Computed values

Calculations on Mg5Na (P-62m) with GGA-PBEsol yield a crystallographic density D_x of 1.678 g/cc, a nearest-neighbor distance averaged over all atoms of 3.199 angstrom, an a of 5.621 angstrom, a lattice parameter c of 5.227 angstrom, a mean Na–neighbor distance (12 nearest neighbors) of 3.251 angstrom and a mean Mg–neighbor distance (12 nearest neighbors) of 3.227 angstrom. In experiments on TaB2 (P6/mmm), the bulk modulus is 336.3 GPa (AlB2-type hexagonal, powder, equation of state from high-pressure X-ray diffraction). With GGA-PBEsol, we obtain for hexagonal TaB2 a bulk modulus B_0 of 320 GPa. Experimentally, unstrained BN (zinc blende (cubic), F-43m) has a highest zone-centre phonon of 1056 cm⁻¹ (Raman scattering). With GGA-PBEsol, we obtain for c-BN ((001) in-plane biaxial strain of -1.5%) (remark: without LO-TO splitting) a highest Γ-point phonon frequency of 1082 cm^-1. Experiment gives CaS (Fm-3m) a band gap of 4.43 eV (NaCl type, single crystal, 2 K, indirect, X conduction band to Γ valence band). With DFT-LDA, we obtain for rock salt CaS (Fm-3m) a calculated bandgap energy of 2.00 eV. As measured, unstrained Na2HgO2 (I4/mmm) has a = 3.413, c = 13.3 Å (diffraction). Calculations on Na2HgO2 (I4/mmm) (-1.5% biaxial strain in the (001) plane) with GGA-PBEsol yield an a of 3.357 angstrom, a lattice parameter c of 13.36 angstrom, a crystallographic density D_x of 6.143 g/cc, a nearest-neighbor distance averaged over all atoms of 2.126 angstrom and a perpendicular strain ε_⊥ along the (001) normal of 0.416 %. Calculations on B1 MgS with GW (G₀W₀@PBE) yield a calculated bandgap energy of 4.20 eV. With GGA-PBEsol, we obtain for alpha-Ti (P63/mmc) (+3% biaxial strain in the (0001) plane) a perpendicular strain ε_⊥ along the (0001) normal of -2.410 %. Calculations on Zn2MgSe3 (I-4m2) with PET-OMat-S (machine-learned potential) (remark: without LO-TO splitting) yield a highest Γ-point phonon frequency of 311 cm^-1.